## tetragonal ordered Sc₀.₂₅Ga₀.₅Al₀.₂₅N [P4̄2m], at 4 GPa
GW (G0W0@PBE) results
calculated minimum direct band gap: 4.184 eV

## LaScO3 [P3m1], on the lattice of LaYO3
GW (G0W0@PBE) results
calculated minimum direct band gap: 5.127 eV
measured: unstrained LaScO3 (Pnma): band gap = 6.0 eV (onset of optical conductivity)

## rhombohedral Sb₂Se₂Te [R3̄m], +3% biaxial strain in the (0001) plane, other dimensions held
PBEsol+D3(BJ) results
calculated minimum direct band gap: 0.150 eV

## rhombohedral PbTiO₃ (lead titanium oxide) [R32]
HSE results
calculated minimum direct band gap: 1.416 eV

## GeSi3 [R3m]
GGA-PBE results
calculated minimum direct band gap: 1.069 eV

## calcite-type InBO₃, -1.5% biaxial strain in the (0001) plane
HSE06@PBE results
calculated minimum direct band gap: 5.305 eV

## HgCd2S2Se [P3m1]
HSE results
calculated minimum direct band gap: 1.173 eV

## Pb2ZrTiO6 [Pmm2], at 10 GPa
HSEsol results
calculated minimum direct band gap: 3.503 eV

## tetragonal Sr₂HfSnO₆ (strontium hafnium tin oxide) [P4/mmm], at 6 GPa
PBEsol+SOC results
calculated minimum direct band gap: 3.306 eV

## orthorhombic La₂LuAl₃O₉ (lanthanum lutetium aluminum oxide) [Cmmm], at 6 GPa
GGA-PBE results
calculated minimum direct band gap: 3.642 eV

## orthorhombic ordered Sn₀.₅Ge₀.₅O₂ [Pmn2₁], +2% biaxial strain in the (010) plane
LAK results
calculated minimum direct band gap: 1.346 eV

## trigonal ordered Sn₀.₂₅Si₀.₇₅C [P3m1], +1.5% biaxial strain in the (0001) plane
PBE0 results
calculated minimum direct band gap: 4.397 eV

## InSe, sheet
GGA-PBE results
calculated minimum direct band gap: 1.785 eV

## ordered MoS₀.₅Se₁.₅, isolated sheet
GFN1-xTB (tight binding) results
calculated minimum direct band gap: 1.340 eV

## monoclinic ordered Sn₀.₅Ge₀.₅S [P2₁/m]
HSE06@PBE results
calculated minimum direct band gap: 1.532 eV

## monoclinic ordered Al₀.₅Sc₀.₂₅In₀.₂₅N [P2/m], +2.4% uniaxial strain along [001], other dimensions held
GGA-PBEsol results
calculated minimum direct band gap: 1.832 eV

## rhombohedral Cs₂LiInCl₆ (cesium lithium indium chloride) [R3̄m], -1.6% biaxial strain in the (0001) plane
HSE06@PBE results
calculated minimum direct band gap: 4.754 eV

## wurtzite GaN
GW (G0W0@PBEsol) results
calculated minimum direct band gap: 2.767 eV
measured: band gap = 3.5 eV (hexagonal, 0 K)

## ordered Zr₀.₅Ti₀.₅Se₂, isolated sheet, +2% biaxial strain in its plane
RPBE results
calculated minimum direct band gap: 0.228 eV

## trigonal YScAlN₃ (yttrium scandium aluminum nitride) [P3m1], +1% biaxial strain in the (0001) plane
GW (G0W0@PBE) results
calculated minimum direct band gap: 2.347 eV

## YbGePCl [R3m]
rev-vdW-DF2 results
remark: 4f levels left out
calculated minimum direct band gap: 1.348 eV

## tetragonal SrHfO₃ [I4/mcm]
GGA-PBE results
calculated minimum direct band gap: 4.290 eV
measured: SrHfO3 (Pnma): band gap = 6.1 eV (film, spectroscopic ellipsometry)

## orthorhombic BaZnOS [Cmcm], -1% uniaxial strain along [100]
GGA-PBEsol results
calculated minimum direct band gap: 2.408 eV

## rutile-type CaBr₂, at 2 GPa
HSE06@PBE results
calculated minimum direct band gap: 5.933 eV

## monoclinic GeSi₂ [C2/c]
GGA-PBEsol results
calculated minimum direct band gap: 0.394 eV

## monoclinic Sc₂TiSiO₇ [Cm]
optB88-vdW results
calculated minimum direct band gap: 4.184 eV

## 1T-SnSSe, at 1 GPa
GW (G0W0@LDA) results
calculated minimum direct band gap: 1.703 eV

## monoclinic Mg₄ZnCdO₆ (magnesium zinc cadmium oxide) [Pm], +1% biaxial strain in the (001) plane
PBE+D3(BJ) results
calculated minimum direct band gap: 2.444 eV

## PbSi2C3 [P3m1], at 6 GPa
GW (G0W0@PBE) results
calculated minimum direct band gap: 2.176 eV

## ZrSn₂S₆ (zirconium tin sulfide), isolated sheet
GGA-PBE results
calculated minimum direct band gap: 1.252 eV

## monoclinic ordered Sc₁.₅Al₁.₅YN₄ [Cm], -0.8% biaxial strain in the (010) plane
r²SCAN results
calculated minimum direct band gap: 1.606 eV

## monoclinic PbCd₅S₂Se₄ [Cm], -0.75% uniaxial strain along [010]
PBE0 results
calculated minimum direct band gap: 2.865 eV